crystal; symmetry; system; observed; method; result
Zr₃N₂O₃; #36; C_{N} (4-fold site), C doping level: 12.5%; -; PBE; "net spin moment of the cell 0.998 μB; largest spin moment on one atom 0.292 μB"
ordered Ta₀.₂₅Nb₀.₇₅NO; #8; -; -; MACE-MPA-0+D3(BJ) (machine-learned potential); bulk modulus 195 GPa
Mg₂Cu; #70; (010) surface plane, 4.5 Å thick; bulk Mg2Cu (Fddd): band gap = 0 eV (metallic, no gap); r2SCAN; calculated band gap 0.00 eV
ordered Hf₀.₂Ti₀.₂Zr₀.₆N; #44; -; -; r2SCAN; calculated band gap 0.00 eV
ordered CaI₀.₂₅Br₁.₇₅; #8; -; -; r2SCAN; volume 34.1 Å³/atom
GeSi3; Cmcm; neutral Si interstitial, 32-atom cell; -; GFN1-xTB (tight binding); "calculated widest gap near the Fermi level 0.205 eV; calculated gap between filled and empty levels 0.000 eV"
LiC6; P6/mmm; under -3% of biaxial strain in the (0001) plane; -; PBEsol; density of states within about 0.4 eV of the Fermi level 0.161 states/eV per atom
ordered GeS₀.₂Te₀.₈; #8; (010) surface plane, 4.2 Å thick; -; LDA; ionization energy 4.97 eV
NbW₂GeSi₅; #8; V_{Si}⁰ (site 5 of 5), periodic cell with 27 atoms; -; TPSS; density of states within about 0.4 eV of the Fermi level 0.354 states/eV per atom
NiZnSe₂; #166; (112̄0) surface plane, 7.2 Å thick; -; LDA; calculated band gap 0.00 eV
TiCuAl₄; #119; Pt_{Cu}, 1 out of 4; -; revPBE; density of states within about 0.4 eV of the Fermi level 0.424 states/eV per atom
indium (In); #166; (0001) surface plane, 5.7 Å thick; In (I4/mmm): mean surface energy = 0.63 J/m² (generally measured just below the melting point); PET-OMat-S (machine-learned potential); surface energy 0.30 J/m2
GaSn; #194; (101̄0) surface plane, 11.5 Å thick; -; LDA; density of states within about 0.2 eV of the Fermi level 0.434 states/eV per atom
γ-silicon nitride; -; Fe_{Si} (6-fold site), Fe doping level: 16.7%; -; PBEsol; "lattice constant a 7.799 Å; mean distance from the doped site to its 6 nearest neighbours 1.931 Å; change in volume per atom 1.266 %"
Bi₂GeO₅; #36; -; a = 15.667, b = 5.493, c = 5.376 Å (diffraction, on the paper's own axes); r2SCAN; "lattice constant a 15.72 Å; lattice constant b 5.519 Å; lattice constant c 5.401 Å"
AgSe; #216; (110) surface plane, 10.5 Å thick; -; PBE; "mean distance to the nearest neighbour 2.543 Å; distance between the film's outermost nuclei 8.871 Å; shortest distance between two atoms 2.523 Å"